DFT results

With MACE-MPA-0 (machine-learned potential), we obtain for ordered Sn<sub>0.125</sub>Ge<sub>0.875</sub> [I-42m] a volume of 24.7 A^3/atom.

With GW (G0W0 from PBE), we obtain for tetragonal germanium oxide (-1.6% uniaxial strain along [100]) a calculated band-gap energy of 3.13 eV. Measurements on unstrained GeO2 (rutile, P42/mnm) find a band gap of 4.68 eV (10 K, optical absorption).

Calculations on carborundum [P6<sub>3</sub>/mmc] with r2SCAN yield a near-Fermi-level density of states (DOS, window half-width ≈ 0.2 eV) of 0.072 states/eV per atom and an energy relative to the P3m1 phase of 859.9 meV per atom.

Calculations on Ba2SnTi3O9 [P4/mmm] with MACE-MPA-0+D3(BJ) (machine-learned potential) (remark: without LO-TO splitting) yield a highest optical phonon frequency at Γ of 695 cm^-1.